Calculated properties

Calculations on Nb4ZnC2P (P-6m2) with r2SCAN+SOC yield a DOS near E_F (about ±0.2 eV) of 0.298 states/eV per atom. With SCAN, we obtain for titanium(II) sulfide (P-62m) an average volume per atom of 16.8 Å³ per atom. Measurements on TiS (R-3m) find a volume of 14.86 Å³/atom (diffraction). Calculations on ordered In0.5Ga0.25Al0.25N (R3m) with PBEsol+D3 yield an average volume per atom of 13.1 Å³ per atom. With MACE-MPA-0 (machine-learned potential), we obtain for Pt4Zn (I4/m) a heat of formation of -0.23 eV atom⁻¹. With MACE-MPA-0 (machine-learned potential), we obtain for Sc2Zr2O7 (Fd-3m) a lowest zone-center optical phonon frequency (negative if imaginary) of -167.1 1/cm. With HSE12s, we obtain for Zn2Al2Se5 (P-3m1) a calculated energy band gap of 1.33 eV. Calculations on AlB2N3 (Cm) (at 12 GPa) with r2SCAN+rVV10 yield an average volume per atom of 8.1 Å³ per atom. Calculations on ordered Ga0.2Al0.8As (Imm2) with PET-MAD-S 1.6 (machine-learned potential) yield a compression modulus of 67 GPa. Calculations on Y2NBi (P4/nmm) with PBEsol yield a single-crystal elastic constant C33 of 134.9 GPa, a single-crystal elastic constant C44 of 21.16 GPa and a Poisson's ratio (Hill) of 0.312. Calculations on FePdP (P4/nmm) with HSE06 yield a DOS near E_F (about ±0.2 eV) of 0.358 states/eV per atom, a spin polarization near E_F of -19.82 % and a maximum local spin moment of 2.469 μ_B. With SevenNet-0 (machine-learned potential), we obtain for MnRu3Ga2 (P-3m1) (remark: without LO-TO splitting) a top zone-centre optical mode of 207 1/cm. Calculations on CaCd3O4 (Cmmm) with r²SCAN yield a heat of formation of -1.76 eV atom⁻¹. Calculations on Hf3Au (Pm-3n) with r2SCAN+rVV10 yield a heat of formation of -0.30 eV atom⁻¹. Calculations on HfZrMoRh (P4mm) (at 9 gigapascals) with LDA yield an average volume per atom of 16.2 Å³ per atom. Calculations on RbTlO (R3m) with PBEsol yield an elastic-constant Debye temperature T_D of 160.9 K. Calculations on LaSbS2F2 (Pmn21) with SCAN+rVV10 yield a heat of formation of -2.39 eV atom⁻¹. With vdW-DF3-opt2, we obtain for vanadium monohydride (Cccm) a DOS near E_F (about ±0.2 eV) of 0.339 states/eV per atom and a Fermi-surface average of v_F of 4.185 10⁵ m/s. With r²SCAN, we obtain for LaCoH6 (R-3m) ((0001) in-plane biaxial strain of -1%) an average volume per atom of 8.3 Å³ per atom. With SevenNet-0 (machine-learned potential), we obtain for Lu5YO9 (P31m) a heat of formation of -3.62 eV atom⁻¹. Calculations on BeCdO2 (I-42d) (at 3 gigapascals) with HSE06 yield a calculated energy band gap of 2.98 eV. Calculations on LaCo2Sb2 (Fmmm) with SevenNet-0 (machine-learned potential) yield a highest Γ-point phonon frequency of the simulation cell of 219.2 1/cm. Calculations on tantalum arsenide (P-62m) with r²SCAN yield a lowest zone-center optical phonon frequency (negative if imaginary) of 32.21 1/cm. With MACE-MPA-0 (machine-learned potential), we obtain for Zn2Sb2O7 (C2/m) a compression modulus of 75 GPa. With r2SCAN+D3(BJ), we obtain for TiGeSi2O8 (Immm) an average volume per atom of 8.8 Å³ per atom.